Calculated properties

Calculations on C14 Laves phase TiFe2 (space group P63/mmc) with DFT (PBEsol) yield a cell volume per atom of 12 Å3/atom. Experimentally, it has a volume of 12.89 Å³/atom (diffraction). Calculations on La2LuAlO6 (space group C2/m) (under uniaxial strain of -1.6% in the [001] direction) with r2SCAN meta-GGA yield a unit-cell edge length a of 9.702 angstrom, a b-axis lattice constant of 5.647 angstrom, a c-axis lattice parameter of 5.583 angstrom, a mass density of 7.532 g/cm³, an average nearest-neighbour interatomic distance of 2.029 angstrom and a shortest O–X distance (X in the first shell) of 1.898 angstrom. Calculations on WNbSe4 (space group P-6m2) with r2SCAN meta-GGA (remark: doubtful: it includes the strain energy of another functional's geometry) yield a formation enthalpy of -0.8 eV/atom. With DFT (PBE), we obtain for L12 Pt3In (space group Pm-3m) (remark: without LO-TO splitting) a top zone-centre optical mode of 174 cm^-1. With MACE-MPA-0 (machine-learned potential), we obtain for Cu2CoAg (space group Pmmm) a K_0 of 118 GPa. Calculations on a 2D sheet of ordered WS1.5Se0.5 with DFT-LDA (remark: doubtful) yield an electron band mass of 0.43 mₑ. Calculations on PbSi2Ge3 (space group I-4m2) with AM05 (remark: doubtful) yield a near-Fermi-level density of states (DOS, window half-width ≈ 0.2 eV) of 0.055 states/eV per atom. Calculations on SnGeSSe (space group Pmc21) (-2% biaxial strain parallel to (001)) with rev-vdW-DF2 yield an E_strained − E_unstrained of 5.793 meV per atom and an average in-plane stress (tensile positive) of -1.917 GPa. With HSE06@PBE, we obtain for LiCaBi (space group F-43m) a calculated direct gap E_g,dir of 2.251 eV. Calculations on KNaNb2O6 (potassium sodium niobate) (space group R3m) (under +2.4% shear between [0001] and [1-100]) with HSE03 yield a calculated direct gap E_g,dir of 3.414 eV. With r2SCAN meta-GGA, we obtain for PtAu (space group P-6m2) (+2.25% biaxial strain parallel to (0001)) a cell volume per atom of 17 Å3/atom. Calculations on In4GaAlSb6 (space group Cm) with DFT (PBEsol) yield a cell volume per atom of 33 Å3/atom. With PET-OMat-S (machine-learned potential), we obtain for La2YLuO6 (space group Pm) (+1.6% biaxial strain parallel to (100)) a cell volume per atom of 15 Å3/atom. With PET-OMat-S (machine-learned potential), we obtain for Lu2CuGa8 (space group P4/mmm) a formation enthalpy of -0.4 eV/atom. With DFT-LDA, we obtain for WC-type tantalum arsenide a near-Fermi-level density of states (DOS, window half-width ≈ 0.2 eV) of 0.142 states/eV per atom. With PET-OMat-S (machine-learned potential), we obtain for V2ZrTi2N5 (space group Cm) a lowest zone-center optical phonon frequency (negative if imaginary) of 76.23 cm^-1. Calculations on RuCoNiSi6 (space group I4mm) with BLYP yield a near-Fermi-level density of states (DOS, window half-width ≈ 0.2 eV) of 0.395 states/eV per atom. Calculations on TaNbAsP (space group Imm2) (under uniaxial strain of +1% in the [100] direction) with PW91 yield a calculated VBM–CBM gap of 0.0 eV. Calculations on CrN (chromium nitride) (space group P-6m2) with MACE-MPA-0 (machine-learned potential) yield a formation enthalpy of -0.5 eV/atom. As measured, CrN (Fm-3m) has a formation enthalpy of -117.2 kJ/mol (298 K). With HSE06@PBE, we obtain for Al6PAs3Sb2 (space group Cm) (P = 4 GPa) a calculated direct gap E_g,dir of 1.632 eV. Calculations on hcp palladium (space group P63/mmc) (P = 6 GPa) with DFT-LDA yield a near-Fermi-level density of states (DOS, window half-width ≈ 0.2 eV) of 2.125 states/eV per atom and a Fermi-surface average of v_F of 2.504 10⁵ m/s. With revPBE, we obtain for BaPdZnAs2 (space group C2/m) (+1.6% biaxial strain in the (001) plane) a near-Fermi-level density of states (DOS, window half-width ≈ 0.2 eV) of 0.469 states/eV per atom. Calculations on NbMnN (space group I41md) with DFT (PBEsol) yield a formation enthalpy of -0.6 eV/atom. With SevenNet-l3i5 (machine-learned potential), we obtain for NiIn4 (space group I4/mmm) a formation enthalpy of 0.0 eV/atom.